When Ni6AuZn2 (C2/m) is calculated with DFT-r2SCAN, the bulk modulus is 182 GPa.

We ran r2SCAN+rVV10 on C₁₄H₁₂O₂Se (C2/c) and found that its valence-band separation E_v1 − E_v2 is 0.00 eV.

When LaAuZn3 (Cmcm) is calculated with DFT-r2SCAN, the interband contribution to ε_2 at 0.5 eV is 82, the interband contribution to ε_2 at 0.75 eV is 61, the interband contribution to ε_2 at 1 eV is 44, the interband contribution to ε_2 at 1.25 eV is 31, the interband contribution to ε_2 at 1.5 eV is 23 and the interband contribution to ε_2 at 2 eV is 15.

We ran r2SCAN+rVV10 on C6H4N2O5 (P212121) and found that its volume per atom is 9.8 A^3/atom. As measured, C6H4N2O5 (P212121) has a volume of 10.78 Å³/atom (diffraction).

We ran DFT-HSE06 on V₅CoO₁₂ (P1) and found that its calculated smallest direct gap is 1.01 eV.

When Ga₃PtSc₂ (Fmmm) is calculated with DFT-r2SCAN, the DOS at E_F with SOC is 0.45 per eV per atom.

When PuPbTl₂S₄ (P2/m) is calculated with r2SCAN+rVV10, the E_form is -1.02 eV atom⁻¹.

We ran r2SCAN+rVV10 on Sr₃As₁₄ (P2₁/c) and found that its d_NN(As–As) is 2.38 Å and its nearest-neighbour Sr–As distance is 3.19 Å.

When In₃Pd₂La₂ (C2/m) is calculated with DFT-r2SCAN, the product of resistivity and electron mean free path along the least favourable axis is 21.4 ×10⁻¹⁶ Ω m².

When Bi₂Sr₂Ba₂S (I4/mmm) is calculated with r2SCAN+rVV10, the shear modulus is 21.0 GPa, the Young's modulus E is 52.2 GPa, the ν is 0.24, the D_calc is 5.37 g cm⁻³, the B is 33.6 GPa and the universal anisotropy is 0.96.

When Ti₆C₃O₂ (C2/m) is calculated with DFT-r2SCAN, the interband contribution to ε_2 at 0.5 eV is 80, the interband contribution to ε_2 at 0.75 eV is 62, the interband contribution to ε_2 at 1 eV is 46, the interband contribution to ε_2 at 1.25 eV is 31, the interband contribution to ε_2 at 1.5 eV is 20 and the interband contribution to ε_2 at 2 eV is 15.

When YGdO₂Cl₂ (P4mm) is calculated with DFT-r2SCAN, the nearest-neighbour Y–O distance is 2.24 Å, the nearest-neighbour Gd–O distance is 2.28 Å, the nearest-neighbour Gd–Cl distance is 3.08 Å and the nearest-neighbour Y–Cl distance is 3.09 Å.

We ran r2SCAN+rVV10 on PdHBr4 (C2/c) and found that its magnetization is 0.070 T and its DOS spin polarization at E_F is 100 %.

We ran r2SCAN+U on Co2Mn3Cr(PO4)6 (P1) and found that its effective density of states in the valence band at room temperature is 1.2e+20 cm⁻³, its splitting between the top valence band and the next same-spin band is 0.82 eV and its absolute energy difference between the majority- and minority-spin VBMs is 0.26 eV.

When NdKP₄O₁₂ (P2₁) is calculated with DFT-r2SCAN, the volume per atom is 13.8 A^3/atom. Experiment gives it a volume of 13.72 Å³/atom (diffraction).

We ran DFT-HSE06 on CoLa₃Si₂ (Pnma) and found that its calculated electronic band gap is 0.00 eV.

We ran DFT-HSE06 on CH₁₀Cl₃MnNO₂ (P2₁/c) and found that its calculated electronic band gap is 5.65 eV.

When CrSc₃Mg₂S₈ (R-3m) is calculated with DFT-r2SCAN, the nearest-neighbour Mg–S distance is 2.41 Å, the nearest-neighbour Cr–S distance is 2.47 Å and the nearest-neighbour Sc–S distance is 2.56 Å.

When Ir₂Sc₃Y (Pmc2₁) is calculated with DFT-r2SCAN, the electronic DOS at the Fermi energy is 0.99 per eV per atom.

We ran DFT-r2SCAN on Be₃ErP₃ (R-3) and found that its volume per atom is 16.0 A^3/atom.

We ran r2SCAN+U+rVV10 on In3TiCl6 (P21/c) and found that its electric field gradient V_zz at Ti is 6.94 ×10²¹ V/m², its EFG asymmetry parameter η at the Ti site is 0.12, its absolute value of eQV_zz/h at the titanium nucleus is 41.4 MHz and its frequency of the uppermost Ti NQR line is 8.87 MHz.

We ran r2SCAN+U shifted to the HSE06 gap on RhCoCa₃O₆ (P-1) and found that its calculated absorption threshold measured from the band-gap energy is 0.03 eV, its direct-transition absorption onset at α = 10 × 10⁴ cm⁻¹ is 1.73 eV, its direct absorption coefficient at 589 nm is 6.7 per μm and its theoretical maximum power conversion efficiency of a 0.5 μm thick solar cell from direct absorption is 29.4 %.

We ran r2SCAN+U on Mg2MnVO6 (P1) and found that its C11 is 314 GPa, its C12 is 119 GPa, its C13 is 91.7 GPa, its C22 is 269 GPa, its C23 is 77.6 GPa and its C33 is 250 GPa.

When C2H2CuN3 (P-1) is calculated with r2SCAN+rVV10, the average Cu Bader charge is 0.68 e, the average C Bader charge is 1.07 e, the average N Bader charge is -1.00 e and the average H Bader charge is 0.09 e.

We ran r2SCAN shifted to the HSE06 gap on TiS₂O₈ (R3) and found that its direct-transition absorption onset at α = 1 × 10⁴ cm⁻¹ is 3.98 eV, its calculated absorption threshold measured from the band-gap energy is 0.06 eV, its direct-transition absorption onset at α = 10 × 10⁴ cm⁻¹ is 4.02 eV, its direct absorption coefficient at 589 nm is 0.00 per μm and its theoretical maximum power conversion efficiency of a 0.5 μm thick solar cell from direct absorption is 0.0 %.

When NiLiF₄ (C2/m) is calculated with r2SCAN+U, the E_hull is 8 meV atom⁻¹ and the D_calc is 3.89 g cm⁻³.

We ran DFT-r2SCAN on ordered Cd₀.₅Zn₀.₅S (Pna2₁) and found that its band gap E_g neglecting spin-orbit coupling (r2SCAN) is 2.07 eV.

We ran DFT-r2SCAN on Ga₃Nb₂Sc₄N₃ (C2/c) and found that its electronic DOS at the Fermi energy is 0.23 per eV per atom.

We ran DFT-r2SCAN on CuPt₃Eu₂Si₄ (P-4m2) and found that its magnitude of the Eu spin magnetic moment with spin-orbit coupling is 6.64 Bohr magnetons.

When AuSbSe (Cm) is calculated with r2SCAN+rVV10, the average interband ε₂ between 800 and 2500 nm is 21.

We ran r2SCAN+rVV10 on Bi₂ScBa₂ (Ibam) and found that its bismuth 6p occupation number per atom is 4.6 and its bismuth 6p band centre (filled states only, Fermi level at zero) is -2.39 eV.

When ZnPt2Se3 (P-3m1) is calculated with DFT-r2SCAN, the interband contribution to ε_2 at 3 eV is 16 and the interband contribution to ε_2 at 5 eV is 8.1.